Simulation summary

Q: What does DFT (r2SCAN) give for HgCd3SSe3 [Amm2]?
A: The calculated density is 5.937 g/cc, the mean distance to the closest neighbouring atom is 2.608 Å, the a-axis lattice constant is 4.310 Å, the b lattice parameter is 8.610 Å, the unit-cell parameter c is 12.16 Å and the mean Cd–neighbor distance (4 nearest neighbors) is 2.634 Å.

Q: What does hybrid DFT (HSE06) give for Sr4Si3GeF4 [Pm]?
A: The calculated density is 3.966 g/cc, the mean distance to the closest neighbouring atom is 2.482 Å, the a-axis lattice constant is 6.953 Å, the b lattice parameter is 4.013 Å, the unit-cell parameter c is 9.054 Å and the ∠(a, c) of the conventional cell is 104.8 °.

Q: What does DFT (r2SCAN) give for InAuCuIrSc4 [P2/m]?
A: The calculated density is 8.239 g/cc, the mean distance to the closest neighbouring atom is 2.782 Å, the a-axis lattice constant is 8.213 Å, the b lattice parameter is 4.736 Å, the unit-cell parameter c is 8.219 Å and the ∠(a, c) of the conventional cell is 109.6 °.

Q: What does DFT (r2SCAN) give for In3Al5Pt6Si [R3]?
A: The calculated density is 10.80 g/cc, the mean distance to the closest neighbouring atom is 2.587 Å, the a-axis lattice constant is 7.386 Å, the unit-cell parameter c is 16.38 Å, the mean In–neighbor distance (11 nearest neighbors) is 2.919 Å and the mean Al–neighbor distance (11 nearest neighbors) is 2.847 Å.

Q: What does DFT (r2SCAN) give for Ga2Ir4Sr4SiGe [I4mm]?
A: The calculated density is 8.065 g/cc, the mean distance to the closest neighbouring atom is 2.694 Å, the a-axis lattice constant is 6.048 Å, the unit-cell parameter c is 15.30 Å, the mean Ge–neighbor distance (4 nearest neighbors) is 2.497 Å and the mean Si–neighbor distance (4 nearest neighbors) is 2.391 Å.

Task: estimate the DFT (r2SCAN) result for Sr2PoS [P4/mmm].
Answer: calculated density 5.037 g/cc, mean distance to the closest neighbouring atom 3.249 Å, mean Po–neighbor distance (6 nearest neighbors) 3.249 Å and mean S–neighbor distance (6 nearest neighbors) 3.249 Å

Q: What does DFT (r2SCAN) give for CdMgHg8Se8Te2 [C2]?
A: The calculated density is 7.158 g/cc, the mean distance to the closest neighbouring atom is 2.678 Å, the a-axis lattice constant is 6.269 Å, the b lattice parameter is 31.03 Å, the unit-cell parameter c is 6.269 Å and the ∠(a, c) of the conventional cell is 90.10 °.

Task: estimate the DFT (r2SCAN) result for kesterite-type ZnCu2GeSe4.
Answer: calculated density 5.534 g/cc, mean distance to the closest neighbouring atom 2.407 Å, a-axis lattice constant 5.602 Å, unit-cell parameter c 11.11 Å and mean Se–neighbor distance (4 nearest neighbors) 2.419 Å
Experiment gives it a = 5.61 Å (X-ray diffraction). Experiment gives ZnCu2GeSe4 (tetragonal stannite, I-42m) a density of 5.54 g/cm³ (calculated from X-ray cell).

Q: What does DFT (r2SCAN) give for Cd2Zn2HgSTe4 [C2]?
A: The calculated density is 6.038 g/cc, the mean distance to the closest neighbouring atom is 2.572 Å, the mean Zn–neighbor distance (4 nearest neighbors) is 2.585 Å and the mean Cd–neighbor distance (4 nearest neighbors) is 2.768 Å.

Q: What does DFT-PBEsol give for La4Al3GaO12 [P-1]?
A: The calculated density is 6.769 g/cc, the mean distance to the closest neighbouring atom is 2.006 Å, the a-axis lattice constant is 5.363 Å, the b lattice parameter is 5.387 Å, the unit-cell parameter c is 7.627 Å and the mean Ga–neighbor distance (6 nearest neighbors) is 1.962 Å.

Task: estimate the DFT-PBEsol result for Ta2Te2Se [Pm] (remark: doubtful: the cell's symmetry or starting geometry may have kept it from a lower structure).
Answer: calculated density 9.474 g/cc, a-axis lattice constant 7.454 Å, unit-cell parameter c 10.07 Å and ∠(a, c) of the conventional cell 109.7 °

Task: estimate the DFT (r2SCAN) result for Bi4S3OTe2 [C222].
Answer: calculated density 7.651 g/cc, mean distance to the closest neighbouring atom 2.735 Å, a-axis lattice constant 6.293 Å, b lattice parameter 13.07 Å, unit-cell parameter c 6.351 Å and mean O–neighbor distance (4 nearest neighbors) 2.466 Å